DFT results

formula, space group, case, functional, remark, result, observed
BaAl2Se4, Cccm, -, HSE06, -, theoretical band gap 4.0 eV, -
Ho2ScHfRe6Os2, P3m1, (20-21) surface, r2SCAN, -, surface formation energy 2.7 J/m^2, -
GeIrMgRh₂Sn (212), "Pnma, #62", -, r2SCAN, -, work function Φ 4.6 eV, -
Cu₃NiTi₃W₂, "I4mm, #107", -, r2SCAN, -, E_compound − E_competing phases 18 meV/atom; E_coh per atom 5.31 eV/atom; density of states at the Fermi level 0.51 per eV per atom, -
GeSi4Br2, P-3m1, -, HSE06, -, theoretical E_g (direct) 1.17 eV; theoretical energy gap including spin-orbit interaction 1.05 eV, -
CsF₅Si (0001), "R3m, #160", -, r²SCAN+rVV10, -, surface formation energy 0.1 J/m^2, -
Ga2Cr5S8, C2/m, -, r2SCAN, -, bulk modulus K 58 GPa, -
AgBe₅Cu₉Si₅Te₂₀, "I4̄, #82", -, r²SCAN+rVV10, -, volume 25 A^3/atom, -
H₄K₆O, "R3̄c, #167", -, r²SCAN+rVV10, -, crystal density 1.66 g/cm^3; E_compound − E_competing phases 62 meV/atom; E_coh per atom 2.12 eV/atom, -
Li4MoO5, P-1, -, r²SCAN+U, -, bulk modulus K 88 GPa, -
CrN₄Ti₃, "Pm3̄m, #221", hydrogen interstitial (Hᵢ), r2SCAN, -, binding energy for single-H insertion -2.39 eV; relaxation volume Ω_rel of an interstitial hydrogen atom 4.3 Å³; change in total magnetization of the cell upon insertion of one H atom 0.95 μ_B, -
Cr₆Lu₃O₂₄Sc, "C2, #5", -, r2SCAN, -, volume 13 A^3/atom, -
N₅Th₄, "R3̄m, #166", -, r2SCAN, -, net magnetization 0.0 μB per atom, -
Ba₂Cs₂Te₃, "R3̄m, #166", -, r²SCAN+rVV10, -, net magnetization 0.0 μB per atom, -
V3Si2O8, P21/c, -, HSE06, -, net magnetization 0.0 μB per atom, -
orthorhombic platinum silicide, -, -, r2SCAN, -, modulus of elasticity in shear 77 GPa; Young's modulus 202 GPa, -
AgCuSe (copper silver selenide), "Cmcm, #63", (132)-oriented surface, r2SCAN, -, surface formation energy 0.3 J/m^2, -
SbSe₆Si₂Tl, "C2/c, #15", -, r²SCAN+rVV10, -, volume 31 A^3/atom, -
CoHfO₆Sm₂, "P2₁/c, #14", -, r²SCAN+U+rVV10, 4f moments left out, maximum local moment m_max 2.63 μ_B; volume magnetization μ_0M 0.00 T; magnetic energy difference ΔE = E_other − E_FM (lowest-energy other order) -2 meV per magnetic atom, -
tetragonal LaVO4, I41/amd, neutral O vacancy, PBE0, -, change in total cell magnetization due to one vacancy 0.00 μ_B, -
Ca₃In₂P₄, "C2/c, #15", -, r2SCAN, -, volume 25 A^3/atom, -
KVO₃·H₂O, "P2₁2₁2₁, #19", -, HSE06, -, theoretical E_g (direct) 4.82 eV, -
Ba₂MoO₆Sr (111̄), "P2₁/c, #14", -, r2SCAN, -, H adsorption energy at an anion site -0.34 eV, -
Si (silicon), -, -, "a learned potential, on slabs that it relaxed and DFT didn't", -, "mean surface energy γ of the equilibrium morphology (slabs relaxed by ML force field, not by DFT) 1.77 J/m^2; Wulff area fraction of the main facet family from slabs relaxed with a machine-learning potential but not with DFT 30 %; Wulff shape flatness (MLIP-relaxed slabs, no DFT relaxation) 1; equilibrium crystal shape (ECS) elongation from MLFF-relaxed slabs without DFT relaxation 1; sphericity Ψ of the Wulff construction from slabs optimized with a machine-learned interatomic potential and not with DFT 0.98", -
MnF₂ (manganese(II) fluoride), "Fm3̄m, #225", -, r2SCAN, -, net magnetization 0.0 μB per atom, -
Al₈K₇NO₁₅Sr, "P1̄, #2", -, HSE06, -, theoretical E_g (direct) 3.81 eV; theoretical energy gap including spin-orbit interaction 3.81 eV, -
Al₂N₃Sc₄, "P3̄m1, #164", -, r2SCAN, -, volume 14 A^3/atom, -
MgO₇Sn₃, "Cc, #9", -, HSEsol, -, theoretical E_g (direct) 3.13 eV; theoretical energy gap including spin-orbit interaction 3.13 eV; crystal density 6.57 g/cm^3; E_compound − E_competing phases 58 meV/atom, -
CuO₃Pt, "P1̄, #2", -, r²SCAN+U, -, modulus of elasticity in shear 59 GPa; Young's modulus 158 GPa, -
BiLa₃O₂, "I4/mmm, #139", -, r2SCAN, -, theoretical band gap 0.0 eV, -
Y4Ag3F18, I-43m, -, r2SCAN, the magnetic order is undecided, net magnetization 0.0 μB per atom, -
Han blue (BaCuSi₄O₁₀), -, -, r²SCAN+U, -, volume 14 A^3/atom, "volume = 13.98 Å³/atom (298 K, diffraction)"